Computed values

formula	space group	system	functional	calculated direct band gap [eV]	experiment
Ba$_{2}$ThS$_{6}$ (barium thorium sulfide)	P4$_{2}$/nmc	(100) surface plane, 8.2-Å-thick slab	HISS	2.308	bulk Ba2ThS6 (P42/nmc): band gap = 2.46 eV (optical measurement)
double perovskite LiLa$_{2}$NbO$_{6}$	-	-	hybrid DFT (HSE06)	5.232	-
CsKSiH$_{6}$	F$\bar{4}$3m	(110) surface plane, 5.7-Å-thick slab	DFT (r2SCAN)	2.874	-
Mg$_{2}$TaN$_{3}$ (magnesium tantalum nitride)	-	(100) film, ~10 Å thick ({11-20} of the parent hexagonal lattice)	hybrid DFT (HSE06)	4.007	-